With WC, we obtain for Hg3Cd3SSe5 (P3m1, no. 156) (remark: doubtful: it includes the strain energy of another functional's geometry) an energy of formation of -0.4 eV/atom. Calculations on Sc3ZnO (Cmcm, no. 63) with r²SCAN yield a density of states within about 0.2 eV of the Fermi level of 0.500 states/eV per atom. Calculations on MnFe3N4 (Pc) with vdW-DF-cx yield a calculated band gap of 0.0 eV. Calculations on NaSrSb (P63/mmc) (+1% uniaxial strain along [1-100]) with HSE06 yield a volume of 32 Å³/atom. With PBEsol, we obtain for CrCu3 (Pmmn, no. 59) (remark: not the ground state) a volume of 12 Å³/atom. Calculations on NaCu3S2 (R-3m, no. 166) with optB88-vdW yield a volume of 17 Å³/atom. With HSE06, we obtain for VSi (P213) a volume of 13 Å³/atom. With HSE06+D3, we obtain for In7GaSe5S3 (P3m1, no. 156) (at a pressure of 3 GPa) a change in volume of -9.091 %. Calculations on Fe3Pd5 (Cmmm, no. 65) (↑↓↑↓ spin stacking of (100) planes) with PBEsol yield a density of states within about 0.4 eV of the Fermi level of 0.909 states/eV per atom, a largest spin moment on one atom of 3.172 μB and an energy relative to the ferromagnetic start of 23.01 meV per Fe atom. Calculations on TlCu3Se2 (C2/m, no. 12) (-1.5% isotropic strain within the (001) plane) with HSE06 yield a longest distance from Se to its first shell of neighbours of 2.731 Å and a strain normal to the (001) plane of 1.948 %. Calculations on K2CdSiTe4 (I-42m, no. 121) with LDA yield a mean electron mass of 0.36 m_e. Calculations on Pb3SnS4 (C2/c) with r²SCAN yield a volume of 26 Å³/atom. With SOGGA, we obtain for stannite copper cadmium tin sulfide a volume of 20 Å³/atom. With PBEsol, we obtain for Co5Al (P-62m, no. 189) (+2% equibiaxial strain in (0001), other strain components zero) a density of states within about 0.2 eV of the Fermi level of 1.261 states/eV per atom, a spin polarisation near the Fermi level of -62.51 %, a largest spin moment on one atom of 1.438 μB, a magnetocrystalline anisotropy (positive for an easy axis) of 0.032 meV/atom, a magnetocrystalline anisotropy per volume (positive for an easy axis) of 0.460 MJ/m³ and an orbital moment of the most magnetic element of 0.076 μB. With HSE06, we obtain for In3Al2As2Sb3 (Cm) a calculated smallest direct gap of 0.809 eV. With r²SCAN, we obtain for GdCuF6 (R-3m) a volume of 11 Å³/atom. Calculations on TiSSe (I2_12_12_1, no. 24) (+2% [010] uniaxial strain) with PET-MAD-S 1.6+D3(BJ) (machine-learned potential) yield an energy relative to the unstrained cell of 0.582 meV/atom and a uniaxial stress, positive in tension of 0.352 GPa. Calculations on Ba3As2O8 (R-3m, no. 166) with WC yield a hole mass (harmonic mean over directions) of 2.304 m_e. When CuF2 (P21/c) is measured, the formation enthalpy is -539.8 kJ/mol (298.15 K, HCl solution calorimetry). Calculations on CuF2 (Pa-3) with r²SCAN yield an energy of formation of -1.8 eV/atom. Calculations on Lu3Ru2Al (P4/mmm, no. 123) (-3.6% equibiaxial strain in (001), other strain components zero) with r²SCAN yield a density of states within about 0.2 eV of the Fermi level of 0.483 states/eV per atom, an energy relative to the unstrained cell of 48.50 meV/atom and a mean in-plane stress, positive in tension of -11.20 GPa. Calculations on CuCPS (Cm) with sX-LDA yield a calculated band gap of 0.3 eV. With HSE06, we obtain for In3P2As (I-4m2) a density of 5.014 g/cm³ and a mean distance to the nearest neighbour of 2.575 Å. With r²SCAN, we obtain for BaSr2Ca3O6 (C2, no. 5) a volume of 19 Å³/atom. Calculations on Ru3Ni (Imm2, no. 44) with r²SCAN+rVV10 yield a density of states within about 0.2 eV of the Fermi level of 1.000 states/eV per atom and a mean Fermi velocity of 3.587 10⁵ m/s.